Calculated properties

intermetallic TaCuNiPd [P21/m, No. 11], superlattice with 1/1 periodicity by GGA-PBEsol -> atomic volume 13.4 Å^3/atom
ordered LaZn0.5Cd0.5Si [Imm2, No. 44], superlattice with 1/1 periodicity by GGA-PBEsol -> density of states within about 0.4 eV of the Fermi energy 0.658 states/eV per atom
intermetallic MgYAu2Zn2 [P-3m1, No. 164] by LDA -> density of states within about 0.4 eV of the Fermi energy 0.473 states/eV per atom
intermetallic WIr2Ga [P4/mmm, No. 123] by WC -> density of states within about 0.4 eV of the Fermi energy 0.386 states/eV per atom
niobium molybdenum carbide (Nb2Mo2C3) [R3m, No. 160], superlattice with 4/4 periodicity by HSE -> density of states within about 0.4 eV of the Fermi energy 0.292 states/eV per atom
rubidium europium oxide (RbEuO2) [R-3m, No. 166] by MS-PBEl -> net magnetization 1.50 μB per atom
Ti2Ta2NbWCo2 [P-4m2], 1 + 1 superlattice by GGA-PBEsol -> K0 205 GPa
LaGdTa2O8 [P-1], 2 + 2 superlattice by HSE -> theoretical electronic band gap 5.50 eV
Rh6FeIr [P-3m1], 2 + 2 superlattice by TM -> net magnetization 0.55 μB per atom
ordered In0.5Ga0.5Se, atomically thin sheet, bilayer, 180° twist, Se on top of Se by r2SCAN+D3(BJ) -> theoretical electronic band gap 1.63 eV
francium cadmium arsenide (FrCdAs) [P-6m2, No. 187] by HSE -> polycrystalline shear modulus in the Voigt-Reuss-Hill approximation 15.77 GPa, Young's modulus (Voigt–Reuss–Hill average) 39.37 GPa, elastic stiffness c11 68.67 GPa, elastic stiffness c12 26.06 GPa, elastic stiffness c13 6.54 GPa, elastic stiffness c33 37.22 GPa
L12 TiIr3 [Pm-3m] by SOGGA -> enthalpy of formation -0.72 eV atom⁻¹
intermetallic Nb2Pd3Pt3 [Pmmm, No. 47], superlattice with 1/1 periodicity by MACE-MPA-0 (machine-learned potential) -> enthalpy of formation -0.56 eV atom⁻¹
intermetallic MgHfZr [P2/m, No. 10], superlattice with 1/1 periodicity by PET-MAD-S 1.6 (machine-learned potential) -> atomic volume 23.1 Å^3/atom
intermetallic Ti2Al3Pt3 [R-3m, No. 166], superlattice with 1/1 periodicity by PET-OMat-S (machine-learned potential) -> enthalpy of formation -0.75 eV atom⁻¹
intermetallic LaPt4 [I4/mmm, No. 139] by LDA+SOC -> density of states within about 0.4 eV of the Fermi energy 0.996 states/eV per atom
Mn2Ga2Se5, sheet, two layers, parallel, Se over a deeper Se by BEEF-vdW -> net magnetization 1.08 μB per atom
zirconium tantalum carbide (ZrTaC2) [P-3m1, No. 164], superlattice with 3/3 periodicity by PET-OMAD-S (machine-learned potential) -> atomic volume 11.7 Å^3/atom
Hf2Ge [I4/mcm] by LDA -> atomic volume 18.4 Å^3/atom
scheelite-type calcium molybdenum oxide [I41/a, No. 88] by HSE -> atomic volume 13.2 Å^3/atom; vs expt.: volume 12.98 Å³/atom (diffraction)
V2Fe [I4/mmm] by LDA -> atomic volume 11.5 Å^3/atom
hafnium orthosilicate (HfSiO4) [I41/amd, No. 141] by GGA-PBEsol -> atomic volume 10.7 Å^3/atom; vs expt.: volume 10.73 Å³/atom (diffraction)
iron ruthenium silicide (FeRuSi4) [Pmma, No. 51], superlattice with 2/2 periodicity by r²SCAN -> density of states within about 0.4 eV of the Fermi energy 0.340 states/eV per atom
BeCd2SSe2 [Imm2] by r²SCAN -> orientationally averaged effective hole mass (harmonic average) 0.340 m₀